DFT results

crystal & symmetry & system & method & remark & result & measured \\
\hline
PbTiS₂Se₂ & #156 & - & r2SCAN+rVV10 & - & density ρ 5.612 g/cm³; mean NN distance 2.600 Å; lattice constant a 3.688 Å; cell length c 23.97 Å; mean bond length between the Pb site and its 6 nearest neighbours 2.707 Å & - \\
BaPdO3 & P63/mmc & - & GGA-PBEsol & - & electron band mass 0.96 mₑ & - \\
TaWMoSi6 & Fmm2 & - & DFT-LDA & - & theoretical band gap 0.00 eV & - \\
HfNi₅ & #65 & (100) biaxial strain, ε∥ = +3%, ε⊥ = 0 & rev-vdW-DF2 & doubtful: the average over energy may be far from the value at the Fermi level itself, and can even change the other way & electronic density of states near the Fermi level (within about 0.2 eV) 1.089 states/eV per atom & - \\
In₃AlN₂P₂ & #8 & - & PET-OMAD-S (machine-learned potential) & - & mean atomic volume 18.8 Å^3/atom & - \\
SrSiNb₂O₈ & #12 & - & r²SCAN & - & E_form -2.91 eV/atom & - \\
TiAs2O6F2 & P-3 & - & r2SCAN+D3(BJ) & doubtful & orientationally averaged effective hole mass (harmonic average) 4.725 mₑ & - \\
Ti₃Nb₃Au₂ & #155 & - & GGA-PBEsol & - & bulk elastic modulus 180 GPa & - \\
KMg₄Sb₃ & #166 & - & MACE-MPA-0+D3(BJ) (machine-learned potential) & - & bulk elastic modulus 31 GPa & - \\
Sc₃ZrCu₂ & #123 & - & PET-OMat-S (machine-learned potential) & - & lowest zone-centre optic mode frequency (negative when imaginary) 90.96 cm-1 & - \\
Sc2ZrZn & P4/mmm & - & GGA-PBEsol & - & E_form -0.20 eV/atom & - \\
MgYZn₄ & #191 & - & r²SCAN & - & (ρλ)_c 10.84 10⁻¹⁶ Ω m² & - \\
SrCaPtZn & F-43m & - & PET-MAD-S 1.6 (machine-learned potential) & - & Hill shear modulus 21.45 GPa; Hill-averaged Young's modulus 56.16 GPa; C11 75.59 GPa; C12 35.73 GPa; C44 22.53 GPa; ν_VRH 0.309 & - \\
Cd₃Zn₂Se₄Te & #8 & at 2 gigapascals & r²SCAN & without LO-TO splitting & maximum zone-center phonon frequency (no LO-TO splitting) 225 cm-1 & - \\
ZrTiAgIn & #99 & in the unit cell of ZrTiCuIn & HSE & - & electronic density of states near the Fermi level (within about 0.2 eV) 0.608 states/eV per atom & - \\
TiHfZr₂ & #123 & in the unit cell of ScHfZr₂ & HISS+SOC & - & theoretical band gap 0.00 eV & - \\
CdCu₂SnTe₃Se & #8 & - & r²SCAN & - & mean atomic volume 28.8 Å^3/atom & - \\
MnFe₇N₂ & #139 & - & MS-B86bl & doubtful: the cell and its end members may not have kept one structure & mixing enthalpy with respect to Pm-3m Mn₄N and Pm-3m Fe₄N -12.14 meV per atom & - \\
CuGaS₂ & #115 & in the unit cell of CuGaSe₂ & GGA-PBEsol & without LO-TO splitting & maximum zone-center phonon frequency (no LO-TO splitting) 270 cm-1 & unstrained CuGaS2 (chalcopyrite, I-42d): highest zone-centre phonon 372 cm⁻¹ (Raman spectroscopy) \\
α′-Ag₃In & #221 & under uniaxial strain of +1% in the [111] direction & AM05 & - & electronic density of states near the Fermi level (within about 0.2 eV) 0.295 states/eV per atom; avg. Fermi velocity vF 12.20 10⁵ m/s & - \\
AgZnPO₄ & #82 & -0.8% isotropic strain within the (001) plane & GGA-PBEsol & without LO-TO splitting & maximum zone-center phonon frequency (no LO-TO splitting) 989 cm-1 & - \\
TaNbBi₂ & #25 & +1% isotropic strain within the (010) plane & r²SCAN & - & mean atomic volume 23.1 Å^3/atom & - \\
MgBeSn₂P₂As₂ & #1 & +1% isotropic strain within the (001) plane & HSE & - & theoretical direct band gap 1.514 eV; strain energy per atom 1.433 meV per atom; average in-plane stress (tensile positive) 0.970 GPa & - \\
In₂B₂AsSb₃ & #115 & - & HSEsol & - & mean atomic volume 23.5 Å^3/atom & - \\